Calculations on SrCrF4 (I4/mcm) with r²SCAN+U yield a formation energy from the elements of -3.50 eV per atom. Measurements on Y6FeSb2 (P-62m) find a volume of 26.85 Å³/atom (diffraction). Calculations on Y6FeSb2 (P-62m) with r2SCAN meta-GGA yield a volume of 27.6 Å3/atom. As measured, SrSi (Cmcm) has a volume of 27.64 Å³/atom (diffraction). With the RPA on the volume (on r²SCAN's orbitals), we obtain for CrB-type strontium monosilicide a V0 (RPA) of 27.20 Å3/atom. With r2SCAN meta-GGA, we obtain for the (001) face of KCoN (P2_1/c) a surface energy γ of 0.46 J/m^2. Calculations on Fe7Ti5O18 (P1) with derived from the RPA on the spins' coupling (on r²SCAN+U's orbitals) yield an absolute RPA energy difference between the ferromagnetic state and the lowest-energy competing magnetic order of 44 meV per magnetic atom. With r2SCAN meta-GGA, we obtain for MnFeGa2 (P4/mmm) a volume of 13.4 Å3/atom. In the lab, KClO4 (Pnma) shows a bulk modulus of 20.7 GPa (orthorhombic, powder, high-pressure EDXRD). With r2SCAN meta-GGA, we obtain for orthorhombic perchlorate of potash a B0 of 22 GPa. Calculations on NaCo2S4 (Pm) with r2SCAN meta-GGA yield a shear modulus of elasticity of 17 GPa and a modulus of elasticity of 45 GPa. With r2SCAN meta-GGA, we obtain for Tb4Mg3Co2 (P2/m) a theoretical density of 6.32 g/cm³, an energy relative to competing phases of 3 meV atom⁻¹ and an electronic DOS g(EF) of 0.68 per eV per atom. Calculations on half-Heusler ZrIrAs with r2SCAN meta-GGA yield a shear modulus of elasticity of 68 GPa and a modulus of elasticity of 179 GPa. With HSE06 hybrid DFT, we obtain for Bi3SbS6 (P2_1/m) a calculated bandgap of 1.85 eV. Calculations on Rb2Se2O5 (P1) with r2SCAN meta-GGA yield a shear modulus of elasticity of 6 GPa and a modulus of elasticity of 15 GPa. With r2SCAN meta-GGA, we obtain for the (301) face of Mn12Ge5 (I4/m) (remark: perhaps lowered by a distortion) a surface energy γ of 1.33 J/m^2. Calculations on Fe4Ni5 (I4/mmm) with r2SCAN meta-GGA yield a highest magnetic moment on any atom of 2.96 μ_B, a magnetization of 1.73 T, a modulus of the electron spin polarization P(EF) of 56 % and an energy gain of the FM state over the most stable alternative spin configuration of 17 meV per magnetic atom. With r2SCAN meta-GGA, we obtain for the (010) face of KSi3As3 (Pbam) an IP of 4.11 eV. With r²SCAN+DMFT at 600 K, paramagnetic, we obtain for KMn2N2 (I4/mmm) (double counting: following, kelvin: 600) a paramagnetic DMFT band gap of 0.0 eV.